Simulation summary

With DFT (PBEsol), we obtain for CoBa2SeO6 (space group Fm-3m) an electronic density of states near the Fermi level (within about 0.2 eV) of 0.572 states/eV per atom, an electron spin polarization in an energy window around EF of -88.49 % and a maximum site-projected spin moment of 2.525 μ_B.
With MACE-MPA-0 (machine-learned potential), we obtain for ScPb2NbO6 (space group Amm2) a bulk modulus B of 93 GPa.
Calculations on Al4Nb3 (space group I4/mmm) with DFT (r2SCAN) yield an electronic density of states near the Fermi level (within about 0.2 eV) of 0.673 states/eV per atom.
Calculations on HgCuLiSiS4 (space group I-4) with hybrid DFT (HSE06) yield a ΔEf of -0.73 eV atom⁻¹.
Calculations on YRuPO (space group P4/nmm) (-0.5% biaxial strain in the (001) plane) with DFT (PBEsol) yield a computed E_gap of 0.00 eV.
With DFT (PBEsol), we obtain for Mg3NbIr4 (space group P4/mmm) a volume per atom of 14.9 A^3/atom.
Calculations on FePdCo4 (space group Cm) with MACE-MPA-0 (machine-learned potential) yield a modulus of rigidity (Hill average) of 72.39 GPa, a VRH-averaged elastic modulus E of 190.5 GPa, a Poisson's ratio (Voigt–Reuss–Hill average) of 0.316, a longitudinal sound velocity vl (polycrystalline) of 5.415 km/s, a polycrystalline transverse sound velocity of 2.812 km/s and a ΘD (elastic) of 408.9 K.
Calculations on TiSnS2Se2 (space group P-3m1) (on the lattice of TiPtS2Se2) with r²SCAN+D3(BJ) yield a mean nearest-neighbour distance of 2.514 Å and an average nearest-neighbor distance at the 6-coordinate Sn site of 2.579 Å.
Calculations on AlMo5 (space group Cmmm) (+1.5% biaxial strain in the (010) plane, other dimensions held) with DFT (PBEsol) yield an electronic density of states near the Fermi level (within about 0.2 eV) of 0.838 states/eV per atom, an energy relative to the unstrained structure of 10.74 meV per atom and an average in-plane normal stress (+ tensile, − compressive) of 7.383 GPa.
With DFT (r2SCAN), we obtain for TiRu2Pt (space group P4/mmm) an electronic density of states near the Fermi level (within about 0.2 eV) of 0.967 states/eV per atom and an average Fermi velocity of 4.312 10⁵ m/s.
With DFT (PBEsol), we obtain for CoNiCu6 (space group Cmmm) a magnetization M of 0.19 μB/atom.
With DFT-LDA, we obtain for Ta2Cr3 (space group I4/mmm) (remark: doubtful: it includes the strain energy of another functional's geometry) a ΔEf of 0.02 eV atom⁻¹.
With hybrid DFT (HSE06), we obtain for ordered Ba0.5Sr0.5LaNO (space group R3m) (R3m atomic arrangement with 20% mixed pairs) a computed E_gap of 2.18 eV.
With DFT (r2SCAN), we obtain for ordered HgSnS0.5Te1.25Se0.25 (space group P2/m) an average nearest-neighbor distance at the 6-coordinate Hg site of 2.979 Å.
With DFT (PBEsol), we obtain for Ni4PdCo3 (space group C2/m) (under biaxial strain of +1% in the (100) plane) an electronic density of states near the Fermi level (within about 0.2 eV) of 1.175 states/eV per atom, an electron spin polarization in an energy window around EF of -73.23 %, a maximum site-projected spin moment of 1.732 μ_B, an energy relative to the unstrained structure of 1.993 meV per atom and an average in-plane normal stress (+ tensile, − compressive) of 2.796 GPa.
Calculations on Zn7Ni (space group Fm-3m) with SevenNet-0 (machine-learned potential) (remark: without LO-TO splitting) yield a top zone-centre optical mode of 204 cm-1.
Calculations on Pd2Ti (space group I4/mmm) (15 GPa) with DFT (PBEsol) yield a volume per atom of 14.0 A^3/atom.
With hybrid DFT (HSE06), we obtain for RhLaP (space group I4_1md) a ΔEf of -1.47 eV atom⁻¹.
Calculations on Ga4Ti3 (space group Immm) (uniaxial strain ε = +2% along [100]) with MS1 yield an electronic density of states near the Fermi level (within about 0.2 eV) of 0.514 states/eV per atom.
Calculations on MnMg6As2 (space group P-62m) (uniaxial strain ε = -0.75% along [0001]) with PBEsol+SOC yield a computed E_gap of 0.00 eV.
Calculations on HgNa4P2 (space group R-3m) (uniaxial strain ε = +1.5% along [0001]) with DFT (PBEsol) yield a lowest optical-branch frequency at the BZ center (negative for an imaginary mode) of 51.05 cm-1.
With r²SCAN+rVV10, we obtain for VMo2Se2Te4 (space group P3m1) (under biaxial strain of -1% in the (0001) plane) a lattice parameter along the a axis of 3.447 Å, a cell parameter along the c axis of 21.36 Å, a density of 6.882 g/cc, a mean nearest-neighbour distance of 2.647 Å, a minimum distance from Mo to its nearest neighbors of 2.707 Å and a longest Mo–X distance (X = first-shell neighbor) of 2.709 Å.
With LAK, we obtain for AlB2-type CrB2 an electronic density of states near the Fermi level (within about 0.4 eV) of 0.441 states/eV per atom and a maximum site-projected spin moment of 2.232 μ_B. As measured, CrB2 (P6/mmm) has an ordered moment of 0.5 μB (hexagonal C32 (AlB2-type), single crystal, for Cr, neutron scattering).
With DFT (PBEsol), we obtain for CrAl12 (space group Im-3) a volume per atom of 16.0 A^3/atom.
With HSE12s, we obtain for TiNiAl6 (space group C2/m) (C2/m order with 50% unlike pairs) an electronic density of states near the Fermi level (within about 0.4 eV) of 0.303 states/eV per atom.
Calculations on ordered Mg0.25Cd0.25Hg0.5Te (space group I-42m) with PET-MAD-S 1.6+D3(BJ) (machine-learned potential) yield a lowest optical-branch frequency at the BZ center (negative for an imaginary mode) of 22.60 cm-1.
With hybrid DFT (HSE06), we obtain for Ba2BiTaO6 (space group Pmm2) a computed E_gap of 2.72 eV. Experimentally, Ba2BiTaO6 (R-3) has a band gap of 3.2 eV (film, 40 nm, optical absorption).
Calculations on BTe (space group Fmm2) (shear strain of +1.12% between the [010] and [100] directions) with r²SCAN+rVV10 (remark: doubtful) yield a direction-averaged hole mass mh (harmonic mean) of 0.278 m₀.
Calculations on FeYSr2O6 (space group Fm-3m) with MACE-MPA-0+D3(BJ) (machine-learned potential) yield a modulus of rigidity (Hill average) of 60.89 GPa, a VRH-averaged elastic modulus E of 157.2 GPa, a stiffness matrix element C11 of 223.6 GPa, a stiffness matrix element C12 of 75.84 GPa, a stiffness matrix element C44 of 53.50 GPa and a Poisson's ratio (Voigt–Reuss–Hill average) of 0.291.
With DFT (r2SCAN), we obtain for CuCr5 (space group P4/mmm) a ΔEf of 0.44 eV atom⁻¹.
With AK13, we obtain for HgZn5Se6 (space group P1) an E_onset (α = 10 μm⁻¹) of 2.553 eV, a reflectance at 589 nm of 27.59 %, a real refractive index (589 nm) of 3.205, a k (589 nm) of 0.155, a real refractive index (193 nm) of 2.204 and a k (193 nm) of 1.846.
With BLYP, we obtain for Al8Ni2Rh4PtIr (space group Imm2) an electronic density of states near the Fermi level (within about 0.4 eV) of 0.454 states/eV per atom.